DFT results

formula & symmetry & system & method & mean atomic volume [A^3/atom] & expt. \\
\hline
θ-tantalum nitride & P$\bar{6}$m2 & -0.75% isotropic strain within the (10$\bar{1}$0) plane & PET-MAD-S 1.6 (machine-learned potential) & 10.6 & unstrained TaN (P-6m2): volume = 10.78 Å³/atom (diffraction) \\
NiTiSi$_4$ & R$\bar{3}$m & -0.75% axial strain in the [11$\bar{2}$0] direction & DFT-r2SCAN & 14.6 & - \\
TiBaLi$_2$O$_4$ & I$\bar{4}$2m & - & sX-LDA & 12.3 & - \\
PtNi2Ge3 & P4/mmm & - & DFT (LDA) & 13.4 & - \\
NbTa$_2$C$_3$ & Amm2 & - & SevenNet-l3i5 (machine-learned potential) & 11.7 & - \\
ScCuSe2 & R-3m & - & DFT-PBEsol & 24.3 & - \\
Ga$_4$PAsSb$_2$ & Pmm2 & - & DFT-r2SCAN & 25.0 & - \\
Cs2SnCl4I2 & I4/mmm & - & DFT-r2SCAN & 36.8 & - \\